DFT results

crystal	space group	functional	ion-clamped dielectric constant (r²SCAN)	measured
beta-Li3TaO4	C2/c	r²SCAN	3.55	-
monoclinic AgHg4O4F	C2/c	r²SCAN	5.64	-
monoclinic Lu3YAl4O12	Pm	r²SCAN	3.83	-
orthorhombic gallium dibromide	Pnna	r²SCAN	4.01	-
cubic cesium lead bromide	Pm-3m	r²SCAN	4.28	-
imiterite (Ag2HgS2)	-	r²SCAN	9.24	-
antifluorite sodium oxide	-	r²SCAN	2.85	-
trigonal CdHfN2	P3m1	r²SCAN	8.17	-
γ-copper iodide	-	r²SCAN	5.78	electronic permittivity = 5.5 (zincblende)
SrCaRhH5	Imm2	r²SCAN	6.47	-
Li2ZnGeS4	I-4	r²SCAN	4.62	-
Li3RhH4	Cmcm	r²SCAN	13.76	-
sulvanite copper niobium sulfide	-	r²SCAN	6.29	-
BaAl2O4	P212121	r²SCAN	2.86	-
rhombohedral ordered Cs0.5Rb0.5F	R-3m	r²SCAN	2.20	-
trigonal Ta3SI7	P3m1	r²SCAN	7.69	-
orthorhombic Rb3TaS4	Pnma	r²SCAN	3.44	-
monoclinic Na2BiO3	C2	r²SCAN	4.20	-
Cs2PdI6	Fm-3m	r²SCAN	6.48	-
hexagonal CaPbCdCl6	P-6	r²SCAN	4.32	-
InGaTe2	Cm	r²SCAN	7.95	-
rhombohedral RbZnP3O9	R32	r²SCAN	2.27	-
rhombohedral TlPt2S3	R-3m	r²SCAN	11.39	-
beta-cristobalite AlPO4	F-43m	r²SCAN	1.95	AlPO4 (P3221): electronic permittivity = 2.35 (along c, optical value quoted from Weber's handbook)